First-principles data

cubic perovskite KO₃U by r2SCAN+U → maximum spin moment within an atomic sphere 0.93 μ_B; vs expt.: ordered moment 0.2 μB (for U, roughly, at a low temperature, by neutron diffraction, on a powder)
K₄O₉Os₂ (space group C2, monoclinic) by DFT (r2SCAN) → maximum spin moment within an atomic sphere 0.35 μ_B, ΔE (lowest non-altermagnetic order minus lowest altermagnetic order) -1.4 meV per magnetic atom
Bi6VO8(PO4)2 (space group C2) by r2SCAN+U → maximum spin moment within an atomic sphere 0.80 μ_B
Li2MnS3 (space group C2/m) by DFT (r2SCAN) → maximum spin moment within an atomic sphere 2.99 μ_B